Calculated properties

PET-MAD-S 1.6 (machine-learned potential) run on Ta3MoW4 (space group Cmmm) (remark: without LO-TO splitting) finished: highest zone-center phonon = 196 cm⁻¹
DFT-r2SCAN run on rhombohedral ordered In0.5Al0.5P0.25Sb0.75 (space group R3m, #160), -1% isotropic strain within the (0001) plane finished: lowest optical phonon at the zone centre (negative if imaginary) = 29.73 cm⁻¹
DFT-HSE06 run on trigonal AlSiCN (space group P3m1, #156), +3% isotropic strain within the (11-20) plane finished: calculated band gap = 4.03 eV
DFT-PBEsol run on trigonal RbGaGeBr6 (space group P312, #149) finished: mean electronic relative permittivity = 3.746, long-wavelength refractive index (mean over directions) = 1.935
DFT-r2SCAN run on monoclinic Ca2SiO4 (space group C2/c, #15) finished: density = 3.030 g/cm³, mean distance to the nearest neighbour = 1.827 Å, lattice constant a = 5.763 Å, lattice constant b = 10.99 Å, lattice constant c = 6.563 Å, β of the conventional cell = 114.7 °; vs measured: Ca2SiO4 (β, P21/c): density 3.28 g/cm³ (293 K)
r2SCAN+D3(BJ) run on orthorhombic Ga2Te5 (space group Cmc21, #36) finished: electron effective mass = 0.31 electron masses
HISS run on trigonal CaInAlCl6 (space group P312, #149) finished: calculated band gap = 4.97 eV
PET-OMAD-S (machine-learned potential) run on tetragonal ordered Ge0.125Si0.875 (space group P-4m2, #115), uniaxial strain ε = -4.5% along [001] finished: volume = 20.0 Å³ per atom
r2SCAN+D3(BJ) run on trigonal Hf2ZrSe2Te4 (space group P3m1, #156), uniaxial strain ε = -1.6% along [11-20] finished: density of states within about 0.2 eV of the Fermi level = 0.164 states/eV per atom, energy relative to the unstrained cell = 2.113 meV/atom, uniaxial stress, positive in tension = -1.336 GPa
DFT-HSE06 run on TiSe2 (space group I41/amd) finished: density of states within about 0.2 eV of the Fermi level = 0.077 states/eV per atom
SevenNet-l3i5 (machine-learned potential) run on triclinic ordered ZnSnAs0.5Sb0.5Bi (space group P1, #1) finished: formation energy = -0.02 eV per atom
DFT-PBEsol run on L12 TiIr3 (space group Pm-3m), +1% biaxial strain in the (111) plane finished: volume = 14.3 Å³ per atom; vs measured: unstrained TiIr3 (Pm-3m): volume 14.36 Å³/atom (diffraction)
DFT-r2SCAN run on CsKTe (space group F-43m) finished: calculated band gap = 2.26 eV
rSCAN run on rhombohedral IrPd (space group R-3m, #166) finished: volume = 14.5 Å³ per atom
DFT-HSE06 run on tetragonal Ni2CuSi (space group I4/mmm, #139) (remark: doubtful: it includes the strain energy of another functional's geometry) finished: formation energy = -0.34 eV per atom
HISS run on trigonal TiPt2Se6 (space group P-3m1, #164), P = 2 GPa finished: calculated band gap = 0.00 eV
DFT-HSE06 run on HfTaNiSi3 (space group Amm2) finished: bulk modulus = 157 GPa
AM05 run on tetragonal La2AsTe (space group P4/mmm, #123) finished: formation energy = -1.56 eV per atom
r2SCAN+SOC run on PdNiO2 (space group R-3m), -1% biaxial strain in the (0001) plane finished: volume = 10.4 Å³ per atom
DFT-HSE06 run on orthorhombic Cd2Be3S3Se2 (space group Imm2, #44) finished: electron effective mass = 0.23 electron masses
PBEsol+D3(BJ) run on Cu2Ga3 (space group P-3m1) finished: volume = 14.4 Å³ per atom
DFT-r2SCAN run on ZrNb3C2P2 (space group P3m1) finished: density of states within about 0.2 eV of the Fermi level = 0.244 states/eV per atom
GFN1-xTB (tight binding) run on cubic Ir7Al (space group Fm-3m, #225) (remark: without LO-TO splitting) finished: highest zone-center phonon = 271 cm⁻¹
DFT (LDA) run on zinc-blende BeSe (space group F-43m, #216), -1.6% isotropic strain within the (110) plane finished: energy relative to the unstrained cell = 5.309 meV/atom, mean in-plane stress, positive in tension = -3.135 GPa
PET-OMat-S (machine-learned potential) run on monoclinic Sr5Ca3N4Se (space group Cm, #8) finished: bulk modulus = 40 GPa
DFT-r2SCAN run on tetragonal NaAlSe2 (space group I-42d, #122) finished: volume = 26.2 Å³ per atom; vs measured: NaAlSe2 (C2/c): volume 24.88 Å³/atom (diffraction)
HISS run on orthorhombic PtCd2 (space group Cmcm, #63) finished: calculated band gap = 0.00 eV
DFT-r2SCAN run on orthorhombic Ti2W2Co2CuPt (space group Fmmm, #69) finished: density = 12.79 g/cm³, mean distance to the nearest neighbour = 2.629 Å, lattice constant a = 7.211 Å, lattice constant b = 7.657 Å, lattice constant c = 7.902 Å, mean distance from Pt to its 12 nearest neighbours = 2.685 Å
r2SCAN+D3(BJ) run on trigonal TiVI6 (space group P-31m, #162), keeping the ZrVI6 lattice finished: mean distance to the nearest neighbour = 2.774 Å, mean distance from the Ti site to its 6 nearest neighbours = 2.770 Å
HSE06+BSE run on Hf3TiO8 (space group Immm), on the lattice of Hf3SiO8 finished: binding energy of the lowest direct exciton = 0.667 eV, refractive index at 589 nm with excitons = 2.225
PET-OMat-S (machine-learned potential) run on tetragonal Sc2S (space group P4/nmm, #129), +0.75% isotropic strain within the (100) plane finished: lowest optical phonon at the zone centre (negative if imaginary) = 89.15 cm⁻¹
PET-MAD-S 1.6 (machine-learned potential) run on Ta2CAs (space group R3m) (remark: without LO-TO splitting) finished: highest zone-center phonon = 552 cm⁻¹